W<sub>2</sub>Nb<sub>2</sub>MgO<sub>12</sub> (space group #146)
functional: DFT-HSE06
calculated band-gap energy: 3.88 eV

NbSnS<sub>2</sub> (space group #187)
functional: DFT-PBEsol
net spin moment: 0.00 μ_B/atom

ordered Mg<sub>1.5</sub>Cd<sub>1.5</sub>Ag<sub>6</sub>Al (space group #155)
functional: r²SCAN, for the best-conducting or the mean polarisation
first plasmon energy E<sub>p</sub> (best-conducting or mean polarisation): 8.07 eV

Th<sub>2</sub>BiN<sub>2</sub> (space group #139)
functional: r²SCAN+rVV10, from the optical spectrum
Drude plasma frequency: 4.03 eV

Ni<sub>8</sub>ThCaB<sub>2</sub> (space group #191)
functional: DFT-r2SCAN
enthalpy of formation: -0.43 eV per atom

Ag2PbSeI2 (space group R3m)
functional: HSE06 with spin-orbit coupling
single-axis share of the spin texture at the conduction band minimum in HSE06: 50 %
spin splitting at the bottom of the conduction band with the HSE06 hybrid functional: 272 meV
HSE06 band gap including spin-orbit coupling: 0.76 eV
VB-edge spin splitting Δ<sub>v</sub> from HSE06: 91 meV
HSE06 Rashba coefficient α<sub>R</sub> at the CBM: 2.28 eV Å
VBM Rashba splitting coefficient calculated with HSE06: 0.00 eV Å

Ruddlesden–Popper Ta<sub>2</sub>SrK<sub>2</sub>O<sub>7</sub>
functional: r²SCAN, averaged at 300 K
average effective mass of holes: 3.90 m₀

LaYIrI (space group P-3m1)
functional: r²SCAN+rVV10
net spin moment: 0.00 μ_B/atom

CdI2-type TiBr2 (space group P-3m1)
functional: rev-vdW-DF2
enthalpy of formation: -1.11 eV per atom
experimental value: formation enthalpy -407.4 kJ/mol (298 K)

Be<sub>6</sub>CH<sub>4</sub>Cl<sub>12</sub> (space group #217)
functional: r²SCAN+D3
atomic volume: 19.7 Å3/atom

ordered Na<sub>0.5</sub>Li<sub>0.5</sub>BaSb (space group #51)
functional: r²SCAN+rVV10
atomic volume: 33.2 Å3/atom

Na<sub>2</sub>B<sub>2</sub>F<sub>4</sub>H<sub>4</sub> (space group #111)
functional: DFT-HSE06
calculated band-gap energy: 7.53 eV

Li3ZnSi (space group R3m)
functional: DFT-r2SCAN
net spin moment: 0.00 μ_B/atom

NaAgTa2O6 (space group R3), gap: HSE06, wavelength: 1310, thickness: 500
functional: r²SCAN with independent particles and HSE06's gap, at long wavelengths
zero-frequency IPA refractive index n(0): 2.17
zero-frequency birefringence at the independent-particle level: 0.012

CoLa<sub>3</sub> (space group #71)
functional: r²SCAN+rVV10
enthalpy of formation: 0.05 eV per atom

CuNaTe (space group #11)
functional: r²SCAN+rVV10
atomic volume: 22.1 Å3/atom
experimental value: CuNaTe (P4/nmm): volume 22.73 Å³/atom (diffraction)

Mg<sub>2</sub>Ge (magnesium germanide) (space group #62), element: Ge
functional: r²SCAN, harmonic
lowest optical phonon frequency ω<sub>opt</sub>(Γ) in r2SCAN (< 0 if imaginary): 50 cm^-1
frequency of the top phonon branch at Γ at the r2SCAN level, ignoring LO-TO splitting: 303 cm^-1
r2SCAN minimum phonon frequency ω<sub>min</sub> over cell-doubling modes (< 0 if imaginary): 35 cm^-1
most negative vibrational frequency with the r2SCAN meta-GGA (0 if all frequencies are real): 0 cm^-1
ω<sub>max</sub> (r2SCAN): 303 cm^-1
average phonon frequency (r2SCAN): 178 cm^-1

Al<sub>2</sub>Ga<sub>2</sub>K (space group #139)
functional: DFT-r2SCAN
enthalpy of formation: -0.15 eV per atom

Ba3Sn6As4S15 (space group R3m)
functional: r²SCAN, of the electrons alone, at long wavelengths
birefringence: 0.018
real part of the refractive index: 2.788

BiPbTl<sub>3</sub> (space group #107)
functional: PBEsol, quasi-harmonic to first order
PBEsol coefficient of linear thermal expansion (CLTE) at 300 K, averaged over the three axes: 26.6 ppm/K
GGA-PBEsol mean Grüneisen coefficient at 300 K: 2.16
(∂P/∂T)_V at 300 K from PBEsol: 3.04 MPa/K

Mn<sub>2</sub>KSbSe (space group #12)
functional: r²SCAN+rVV10
volumetric mass density: 4.41 g/cc
energy above the convex hull of competing phases: 16 meV per atom
energy of cohesion: 3.42 eV per atom

SrBr<sub>2</sub>F (space group #139)
functional: G0W0@r²SCAN (with r²SCAN's spin-orbit coupling added)
calculated direct QP gap (G₀W₀+SOC): 5.00 eV
calculated minimum direct gap minus fundamental gap from G0W0 with spin-orbit coupling: 0.00 eV

Pb<sub>2</sub>NO<sub>3</sub>F<sub>3</sub> (space group #8)
functional: r²SCAN+rVV10
net spin moment: 0.00 μ_B/atom

ordered Cs<sub>0.5</sub>K<sub>0.5</sub>MgF<sub>3</sub> (space group #194)
functional: DFT-r2SCAN
volumetric mass density: 3.76 g/cc
energy above the convex hull of competing phases: 57 meV per atom
energy of cohesion: 4.51 eV per atom

AgLiTe (space group #186)
functional: DFT-PBE
volumetric mass density: 5.15 g/cc
energy above the convex hull of competing phases: 35 meV per atom
energy of cohesion: 2.70 eV per atom

Mg2NbN3 (space group P-1)
functional: DFT-r2SCAN
enthalpy of formation: -1.23 eV per atom

MnHg<sub>2</sub>MgTe<sub>4</sub> (space group #121)
functional: r²SCAN+rVV10, averaged at 300 K
average effective mass of holes: 0.76 m₀

TaCuRb<sub>2</sub>S<sub>4</sub> (space group #70)
functional: DD-r²SCANH with spin-orbit coupling
E<sub>g</sub>^dir − E<sub>g</sub> (DD-r2SCANH): 0.18 eV

PdGeS (space group #29)
functional: DFT-r2SCAN
volumetric mass density: 6.77 g/cc
energy above the convex hull of competing phases: -29 meV per atom
energy of cohesion: 4.14 eV per atom

AlGaO<sub>3</sub> (space group #160)
functional: DFT-HSE06
net spin moment: 0.00 μ_B/atom

GaBaSbO (space group #31)
functional: DFT-r2SCAN
CBM effective mass: 0.30 m₀

ordered Zr<sub>0.5</sub>Ti<sub>0.5</sub>N (space group #166)
functional: DFT-r2SCAN
volumetric mass density: 6.42 g/cc
energy above the convex hull of competing phases: 51 meV per atom
Fermi-level density of states: 0.40 per eV per atom